iron digermanide (space group C2/m) was studied in r²SCAN, where its largest atomic moment equals 2.31 μB, its magnetisation equals 0.00 T and its size of the spin polarisation at Fermi level equals 0.00 %. Experiment gives FeGe2 (tetragonal Al2Cu type, I4/mcm) an ordered moment of 1.2 μB (for Fe).